Simulation summary

pyrochlore lutetium titanate, under 4 GPa / HSE03 / calculated smallest valence-to-conduction band gap at the same k-point 3.997 eV
SnSi₂GeO₈ (P2) / PBEsol / calculated smallest valence-to-conduction band gap at the same k-point 2.926 eV
SnPtS₂Se₂, freestanding sheet, strained +2.4% along both in-plane axes / HSEsol / calculated smallest valence-to-conduction band gap at the same k-point 2.087 eV
HfSiC2 (P63mc) / HSE06 / calculated smallest valence-to-conduction band gap at the same k-point 1.835 eV
InGaAlSb3 (Cm) / LDA / calculated smallest valence-to-conduction band gap at the same k-point 0.388 eV
cadmium selenide (CdSe), freestanding sheet / HSE06 / calculated smallest valence-to-conduction band gap at the same k-point 2.583 eV
rutile magnesium fluoride (P4₂/mnm) / PBEsol+D3(BJ) / calculated smallest valence-to-conduction band gap at the same k-point 6.984 eV [experiment: band gap 12.4 eV (reflectance)]
HfPtS₂Se₂ (Pm), shear strain of +3% between the [010] and [100] directions / PBE+D3(BJ) / calculated smallest valence-to-conduction band gap at the same k-point 0.733 eV
Al₂PSb (R3m) / PBE+D3(BJ) / calculated smallest valence-to-conduction band gap at the same k-point 0.411 eV
bismuth sodium titanate (NaBiTi₂O₆) (C2/m) / PBEsol / calculated smallest valence-to-conduction band gap at the same k-point 2.814 eV [experiment: NaBiTi2O6 (alloy, R3c): band gap 3.26 eV (diffuse reflectance)]
Cs₂Ag₄Cl₄IBr (Pm) / HSE06@PBE / calculated smallest valence-to-conduction band gap at the same k-point 3.379 eV
PF₄Br (P4/nmm) / HSE06@PBE / calculated smallest valence-to-conduction band gap at the same k-point 3.777 eV